DFT results

formula; symmetry; system; method; remark; result; experimental value
TaVCo6; P-6m2; P = 4 GPa; AM05; -; near-Fermi-level density of states (DOS, window half-width ≈ 0.2 eV) 0.935 states/eV per atom; -
In2GaAlS6; P-6m2; -; GLLB-SC; -; hole conductivity effective mass (directional harmonic mean) 0.362 m_0; -
rhombohedral Al4C3; -; (0001)-plane biaxial strain: -1.5%; DFT-PBEsol; -; me* 0.34 m_0; -
PbCuPF; P4/mmm; on the lattice of SnCuPF; PBE+D3(BJ); -; "near-Fermi-level density of states (DOS, window half-width ≈ 0.2 eV) 0.158 states/eV per atom; mean Fermi velocity ⟨vF⟩ 11.76 10⁵ m/s"; -
Ga2AlN3; P3m1; P3m1 order with 33% unlike pairs; DFT-PBEsol; -; formation energy per atom -0.92 eV atom⁻¹; -
Bi3SbTe6; R3m; -0.8% biaxial strain in the (0001) plane; PBE+D3(BJ); doubtful: the gap is so narrow that the bands may be inverted; me* 0.08 m_0; -
4H-Ge; P63/mmc; at 6 GPa; PBE0; -; computed VBM–CBM gap 1.45 eV; -
TiSiO4; P2; uniaxial ε_[010] = +1.6%, ε⊥ = 0; SevenNet-l3i5+D3(BJ) (machine-learned potential); -; "E_strained − E_unstrained 0.495 meV/atom; uniaxial stress σ (positive in tension) 0.640 GPa"; -
InGa3Al2As6; P3m1; -; DFT-r2SCAN; -; "unit cell dimension a 4.061 Å; length of lattice vector c 19.91 Å; mass per unit volume 4.830 g/cm³; mean nearest-neighbour (NN) spacing 2.464 Å"; -
Mg2GeO4; P-3m1; uniaxial strain ε = -0.8% along [11-20]; DFT-PBE; -; "hole conductivity effective mass (directional harmonic mean) 4.793 m_0; E_strained − E_unstrained 0.341 meV/atom; uniaxial stress σ (positive in tension) -1.018 GPa"; -
In2PAs; P3m1; -; DFT-PBE; without LO-TO splitting; ω_max(Γ) 288 cm-1; -
CdZnS2; P3m1; uniaxial strain ε = -2.4% along [0001]; DFT-PBEsol; -; avg. transverse strain εT 0.783 %; -
ThS; Fm-3m; -; MS2; -; "near-Fermi-level density of states (DOS, window half-width ≈ 0.2 eV) 0.598 states/eV per atom; mean Fermi velocity ⟨vF⟩ 6.434 10⁵ m/s"; -
HgZnS2; P3m1; -; DFT-PBEsol; -; bulk elastic modulus 66 GPa; -
BeCdSi2P4; I-4; -; DFT-r2SCAN; -; formation energy per atom -0.32 eV atom⁻¹; -
AgTaW2; Cmm2; -; EAM (force field); -; mean atomic volume 17.0 Å³ per atom; -
CsFeS2O8; P-3m1; -; DFT-r2SCAN; -; highest spin moment of any atom 4.210 μB; -
Ge3N4; P31c; -; PET-MAD-S 1.6 (machine-learned potential); -; formation energy per atom -0.19 eV atom⁻¹; Ge3N4 (phase not stated): formation enthalpy = -68.2 kJ/mol, or -0.101 eV/atom (298 K)
CuBiTeCl2; Cmcm; -; r2SCAN+D3(BJ); -; mean atomic volume 25.2 Å³ per atom; -
Ga3AlP4; Amm2; (001)-plane biaxial strain: +0.75%; PET-OMat-S (machine-learned potential); -; "E_strained − E_unstrained 0.930 meV/atom; mean in-plane stress σ∥ (positive = tensile) 0.943 GPa"; -
WMoO6; P2_1; -; DFT-PBE; -; hole conductivity effective mass (directional harmonic mean) 1.707 m_0; -
pyrite-type OsSe2; -; (001)-plane biaxial strain: -2.4%; DFT-PBEsol; -; mean atomic volume 16.8 Å³ per atom; unstrained OsSe2 (Pa-3): volume = 17.52 Å³/atom (diffraction)
La2VAlO6; P4/mmm; -; DFT-PBEsol; -; mean atomic volume 11.2 Å³ per atom; -
MnPS3; C2/m; uniaxial strain ε = +2.25% along [010]; rev-vdW-DF2; -; mean atomic volume 20.2 Å³ per atom; -
In4Se3S; Cm; -; PET-OMat-S+D3(BJ) (machine-learned potential); -; formation energy per atom -0.52 eV atom⁻¹; -
Ca3Ce3Sn2; Pmmm; -; PET-OMat-S (machine-learned potential); -; lowest optical phonon frequency at Γ (imaginary shown as negative) -26.84 cm-1; -
LuScO3; P3m1; -; DFT-PBEsol; -; mean atomic volume 11.7 Å³ per atom; -
Sn2GeSiO8; Cmmm; -; rigid-ion Morse (force field); -; bulk elastic modulus 254 GPa; -
Pb2TiSnO6; P4/mmm; -; SevenNet-l3i5 (machine-learned potential); -; formation energy per atom -1.82 eV atom⁻¹; -
La2PbTiO6; R-3; -; revTPSS; doubtful: it includes the strain energy of another functional's geometry; formation energy per atom -2.80 eV atom⁻¹; -
CoCu3; C2/m; -; DFT-r2SCAN; -; total magnetic moment per atom 0.45 μB per atom; -
V2WCo9; R3m; -; DFT-PBE; -; highest spin moment of any atom 0.000 μB; -